PET-OMat-S (machine-learned potential) gives ZrAlCSi (space group R3m) a heat of formation of -0.25 eV per atom.

DFT-LDA predicts that SnSi3Ge4 (space group R3m) (biaxially strained by -1.2% in the (10-10) plane) has a unit-cell parameter a of 3.996 Å, a lattice constant c of 38.74 Å, a density of 4.635 g cm⁻³, a mean nearest-neighbour (NN) spacing of 2.387 Å, a shortest center-to-vertex distance in the Si coordination polyhedron of 2.346 Å and a maximum distance from Si to its first-shell neighbors of 2.420 Å.

PET-OMat-S (machine-learned potential) predicts that B3AlIn2N6 (space group P31m) has a heat of formation of -0.22 eV per atom.

PET-OMAD-S (machine-learned potential) predicts that In7AlP3Sb5 (space group P3m1) (biaxially strained by +2.4% in the (0001) plane) has an energy relative to the unstrained structure of 9.329 meV per atom and an average in-plane stress (tensile positive) of 2.043 GPa.

PW91 gives NaCl-type ZrAs a C44 of 35.02 GPa.

WC gives ReO3-type WO3 a volume of 13.8 Å³ per atom. As measured, WO3 (P21/c) has a volume of 13.22 Å³/atom (diffraction).

DFT (PBEsol) gives an atomically thin sheet of TaWS4 (uniaxially strained in-plane by +1.5%, normal to a shortest lattice vector) a DOS near E_F (about ±0.2 eV) of 0.404 states/eV per atom, an energy relative to the unstrained structure of 2.404 meV per atom and a uniaxial stress as force per unit width (positive for tension) of 1.864 N/m.

DFT-LDA gives willemite-II Si3N4 an average high-frequency dielectric constant of 4.729. Measurements on Si3N4 (amorphous) find an electronic permittivity of 4.2.

DFT (PBEsol) gives SrTiSi2 (space group Pmc21) (external pressure of 8 GPa) a volume of 19.1 Å³ per atom.

DFT (PBEsol) gives ZrTaSi2 (space group Pmm2) (cell parameters taken from TiTaSi2) a DOS near E_F (about ±0.2 eV) of 0.498 states/eV per atom.

AM05 predicts that ScCdInO4 (space group R3m) (+2.4% biaxial strain in (0001), no Poisson relaxation) has an energy relative to the unstrained structure of 15.87 meV per atom and an average in-plane stress (tensile positive) of 7.119 GPa.

MACE-MPA-0 (machine-learned potential) predicts that MgCo2O3 (space group P3m1) has an arithmetic mean of the Voigt and Reuss shear moduli of 48.46 GPa, a Hill-averaged Young's modulus of 130.3 GPa, a C11 of 217.4 GPa, a C12 of 123.1 GPa, a C13 of 100.1 GPa and a C33 of 188.3 GPa.

DFT (PBE) predicts that GeAlAsSe (space group P4/mmm) has an incompressibility of 70 GPa.

r2SCAN meta-GGA gives Ta2NbN3 (space group P-62m) a volume of 11.4 Å³ per atom.

r2SCAN meta-GGA predicts that InGa3As3Sb (space group Cm) (+4.5% axial strain in the [001] direction) has an energy relative to the unstrained structure of 14.78 meV per atom and a σ (uniaxial, tension positive) of 4.128 GPa.

DFT (PBEsol) gives an atomically thin sheet of In3GaTe4 (cell parameters taken from In3GaSe4) (remark: doubtful) an ionization energy of 4.61 eV.